HISS gives tetragonal SrCuO2 a calculated energy band gap of 0.00 eV. Experiment gives SrCuO2 (phase not stated) an optical gap of 1.8 eV. r²SCAN gives K3MoO3F3 (space group R3, No. 146) a calculated energy band gap of 4.45 eV. AM05 gives ScHfPtZn (space group P4mm) a calculated energy band gap of 0.00 eV. ωB97X predicts that Au4H4SeS3 (space group Cm, No. 8) (ε_biax = -2.4% in the (100) plane, all other strains zero) has a calculated energy band gap of 6.18 eV. HISS gives Hg3S2Se (space group Imm2, No. 44) (in the Cd3S2Se lattice) a calculated energy band gap of 0.57 eV. HSE06 predicts that Ca2Ag3In (space group Cm, No. 8) has a calculated energy band gap of 0.00 eV. HSE06 gives Sr5Se3STe (space group Cm) a calculated energy band gap of 2.94 eV. OFR2 predicts that IrNiCu (space group I4mm, No. 107) has a calculated energy band gap of 0.00 eV. HISS predicts that BaMgGa (space group P4/nmm) (on the lattice of BaMgSi) has a calculated energy band gap of 0.00 eV. TPSSh predicts that AgMgRhH6 (space group F-43m, No. 216) (in the NaMgRhH6 lattice) has a calculated energy band gap of 2.93 eV. GW (G0W0 from r2SCAN) gives Ba2Sr2P2O (space group I4/mmm) a calculated energy band gap of 1.49 eV. HSEsol+SOC predicts that WP2 (space group Cmc2_1, No. 36) has a calculated energy band gap of 0.00 eV. In experiments on it, the band gap is 0 eV (a metal, no gap).